Computed values

When CaMg<sub>3</sub>Se<sub>4</sub> (#221) is calculated with SevenNet-0 (machine-learned potential), the enthalpy of formation is -1.38 eV/atom. In the lab, RbH (Fm-3m) shows a formation enthalpy of -52.3 kJ/mol (single crystal, 298 K). When B1 RbH is calculated with PBE+D3(BJ) (remark: doubtful: it includes the strain energy of another functional's geometry), the enthalpy of formation is -0.24 eV/atom. We ran PBE on Hf<sub>4</sub>Te<sub>3</sub>SO<sub>20</sub> (#6) and found that its enthalpy of formation is -1.99 eV/atom. When HfTa<sub>3</sub>O<sub>8</sub> (#139) is calculated with MACE-MPA-0 (machine-learned potential), the enthalpy of formation is -2.81 eV/atom. As measured, ZnSiO3 (phase not stated) has a formation enthalpy of -1263 kJ/mol, or -2.6171 eV/atom (298 K). When ZnSiO3 (Ibam) is calculated with PBEsol, the enthalpy of formation is -2.30 eV/atom. In the lab, Sb2Se3 (Pnma) shows a formation enthalpy of -0.265 eV per atom (at 298.15 K, by direct synthesis calorimetry). When rhombohedral Sb<sub>2</sub>Se<sub>3</sub> (#166) is calculated with PBE+D3, the enthalpy of formation is -0.26 eV/atom. We ran AM05 on SiGe (#1) (remark: doubtful: it includes the strain energy of another functional's geometry) and found that its enthalpy of formation is 0.14 eV/atom. When Ta<sub>3</sub>Ge<sub>2</sub>Si<sub>4</sub> (#21) is calculated with SevenNet-l3i5 (machine-learned potential), the enthalpy of formation is -0.38 eV/atom. We ran PBE on CaAl<sub>2</sub>Si<sub>2</sub> (#164) and found that its enthalpy of formation is -0.30 eV/atom. We ran PET-MAD-S 1.6 (machine-learned potential) on RbKZn2F6 (Fm-3m) and found that its enthalpy of formation is -2.85 eV/atom. We ran PBEsol on GaAlPSb (#160) and found that its enthalpy of formation is -0.11 eV/atom. When an isolated sheet of BiSbI<sub>6</sub> is calculated with SCAN (remark: doubtful: it includes the strain energy of another functional's geometry), the enthalpy of formation is -0.57 eV/atom. We ran PBE on SrPb2MgNb2O9 (P-3m1) and found that its enthalpy of formation is -2.36 eV/atom. We ran PBE on BiNbO<sub>4</sub> (#13) and found that its enthalpy of formation is -2.15 eV/atom. When Na<sub>8</sub>IrPtO<sub>8</sub> (#83) is calculated with PBEsol (remark: doubtful: a missing or small moment may come from starting with too little spin, or none), the enthalpy of formation is -1.23 eV/atom. We ran r²SCAN on Mg3ZnF8 (Immm) and found that its enthalpy of formation is -3.52 eV/atom. When GaAl5P3As3 (P3m1) is calculated with WC, the enthalpy of formation is -0.49 eV/atom. In experiments on NbS2 (phase not stated), the formation enthalpy is -356 kJ/mol, or -1.23 eV/atom (298.15 K). When 3R-NbS<sub>2</sub> is calculated with rev-vdW-DF2, the enthalpy of formation is -1.22 eV/atom. When ZrWTe<sub>8</sub> (#89) is calculated with PBEsol, the enthalpy of formation is -0.30 eV/atom. We ran PET-MAD-S 1.6 (machine-learned potential) on In<sub>2</sub>Al<sub>3</sub>As<sub>5</sub> (#5) and found that its enthalpy of formation is -0.52 eV/atom. When In<sub>6</sub>WO<sub>12</sub> (#148) is calculated with PBEsol, the enthalpy of formation is -1.78 eV/atom. We ran PET-OMat-S (machine-learned potential) on Pd3IrPt2Ge3 (Pm) and found that its enthalpy of formation is -0.39 eV/atom. When HfZrN<sub>2</sub> (#187) is calculated with rSCAN (remark: doubtful: it includes the strain energy of another functional's geometry), the enthalpy of formation is -1.91 eV/atom. When Na<sub>4</sub>Li<sub>2</sub>MnCl<sub>8</sub> (#139) is calculated with RPBE (remark: doubtful: it includes the strain energy of another functional's geometry), the enthalpy of formation is -1.63 eV/atom.